Calculated properties

PBEsol run on Tl2SnCl6 in Fm-3m finished: lowest ω_opt(Γ) (< 0 if imaginary) = -26.72 1/cm, average high-frequency dielectric constant = 4.055, directionally averaged long-wavelength refractive index = 2.014, birefringence n∥ − n⊥ relative to the optic axis = 0.000; vs expt.: refractive index = 1.886 (powder, at 589 nm, grain immersion in white light)
PBEsol run on Cu4GeSb3 in Pm-3m finished: lowest ω_opt(Γ) (< 0 if imaginary) = 25.44 1/cm
r2SCAN run on NaCuBrI in P3m1, trigonal finished: lowest ω_opt(Γ) (< 0 if imaginary) = 30.88 1/cm
EAM (force field) run on Fe3Ni4 in R3 finished: lowest ω_opt(Γ) (< 0 if imaginary) = 151.8 1/cm
SevenNet-l3i5 (machine-learned potential) run on ScNi4Cu in F-43m finished: lowest ω_opt(Γ) (< 0 if imaginary) = 105.3 1/cm
HSE06 run on MoFeIr₂ in P4/mmm, tetragonal finished: lowest ω_opt(Γ) (< 0 if imaginary) = 87.56 1/cm
PET-OMat-S (machine-learned potential) run on LiBa2CuAs2 in P-6m2 finished: lowest ω_opt(Γ) (< 0 if imaginary) = 63.97 1/cm
SevenNet-l3i5 (machine-learned potential) run on Mn2PdIn in F-43m finished: lowest ω_opt(Γ) (< 0 if imaginary) = 140.4 1/cm